At the HSE06 level, rhombohedral Ba3Sc2S6 (R-3c) shows a calculated E_gap of 2.84 eV.
According to r2SCAN, trigonal SrAgCuSiTe4 (P31) has a crystal density of 5.35 g/cc, an E_hull (compound itself excluded from the hull) of 43 meV/atom and an E_coh per atom of 3.35 eV per atom.
At the r2SCAN level, triclinic FeMo3S4 (P-1) shows a volume per atom of 17.0 Å³ per atom. Measurements on it find a volume of 16.79 Å³/atom (diffraction).
According to r2SCAN's bands fitted to HSE06's (with spin-orbit coupling), monoclinic SnGeTe2 (Cc) has a band-gap energy of the bands employed, from HSE06 with spin-orbit coupling (SOC) of 0.56 eV.
According to HSE06+D3, anatase (TiO2) has a calculated Eg^dir of 4.06 eV, a crystal density of 3.99 g/cc and an E_hull (compound itself excluded from the hull) of -140 meV/atom. Experimentally, it has a smallest direct gap of 3.98 eV (anatase, experiment quoted from earlier work) and a density of 3.9 g/cm³ (anatase).
According to r2SCAN, orthorhombic KGa2(N3)N2 (Cmc21) has a crystal density of 3.83 g/cc, an E_hull (compound itself excluded from the hull) of 103 meV/atom and an E_coh per atom of 4.13 eV per atom.
At the HSE06 level, rhombohedral Pb2SeS (R-3m) shows a heat of formation of -0.58 eV per atom.
At the r2SCAN+rVV10 level, rhombohedral In3Se2 (R-3m) shows a magnetic moment of 0.00 μB per atom.
According to r2SCAN+U, rhombohedral Cr5O12 (R-3) has a bulk elastic modulus of 29 GPa.
At the r2SCAN level, rhombohedral Ac3Os (R-3) shows a heat of formation of -0.09 eV per atom.
According to r2SCANh, monoclinic RbMn4O8 (Cm) has a volume per atom of 10.8 Å³ per atom.
At the r2SCAN+rVV10 level, GeNb2Te4 (P21/c) shows a heat of formation of -0.55 eV per atom.
At the r2SCAN level, monoclinic SrMo2O7 (P21/c) shows a shear elastic modulus of 16 GPa.
At the PBEsol level, NbB4 (P63/mmc) shows a magnetic moment of 0.00 μB per atom.
At the r2SCAN+U with the gap of HSE06, with independent particles level, TaWO5 (C2/c) shows an optical constant k of the film at 365 nm of 0.65 and a real part of the film's complex refractive index at 365 nm of 3.14.
According to r2SCAN, perovskite CaNiH3 has a volume per atom of 8.6 Å³ per atom. When CaNiH3 (Pm-3m) is measured, the volume is 8.96 Å³/atom (diffraction).
According to r2SCAN+rVV10, orthorhombic TlGeTe2 (Pbam) has a crystal density of 6.41 g/cc, an E_hull (compound itself excluded from the hull) of 46 meV/atom and an E_coh per atom of 3.01 eV per atom.
At the r2SCAN+U level, rhombohedral Pb2MnTeO6 (R3) shows a heat of formation of -1.50 eV per atom.
At the r2SCAN level, monoclinic KCuAl2Te4 (C2/c) shows a magnetic moment of 0.00 μB per atom.
At the r2SCAN level, Be2GeO4 (R-3) (temperature: 300) shows a c-axis lattice thermal conductivity at room temperature from the Boltzmann transport equation with r2SCAN of 40.92 W/(m·K) and a lattice thermal conductivity enhancement on isotopic purification at room temperature (r2SCAN) of 5.2 %.
According to r2SCAN, cubic NiAlGe (F-43m) has a pressure coefficient dν/dP of the highest optical mode at Γ of 4.18 cm⁻¹ per GPa, a mode Grüneisen parameter γi for the highest zone-centre optical mode of 1.94, a pressure-induced shift rate of the highest-frequency Raman peak of 4.18 cm⁻¹ per GPa, a minimum Grüneisen parameter of zone-center modes above 50 cm⁻¹ of 1.94, a hydrostatic bulk modulus of 137 GPa and a highest Γ-point phonon frequency without LO–TO splitting of 294 cm⁻¹.
At the HSE06 level, cubic Ca6SnS8 (Fm-3m) shows a calculated Eg^dir of 2.23 eV, a crystal density of 2.81 g/cc and an E_hull (compound itself excluded from the hull) of 11 meV/atom.
At the Boltzmann equation in r2SCAN level, monoclinic Ba2Sn3O8 (C2/m) shows a Wigner coherence term as a fraction of the total lattice thermal conductivity at room temperature (r2SCAN, Boltzmann transport) of 3.40 %, a ratio of κL in the most conductive direction to that in the least conductive at room temperature (Boltzmann transport, r²SCAN) of 1.58, a minimum over directions of the lattice thermal conductivity κl at room temperature from r2SCAN Boltzmann transport of 5.12 W/(m·K), an average frequency-normalised phonon broadening at room temperature at the r2SCAN level of 1.7 % and a direction-averaged lattice contribution to the thermal conductivity at room temperature from Boltzmann transport theory at the r2SCAN level of 6.56 W/(m·K).
According to r2SCAN+D4, orthorhombic HgV2O6 (Pbcn) has a heat of formation of -2.07 eV per atom.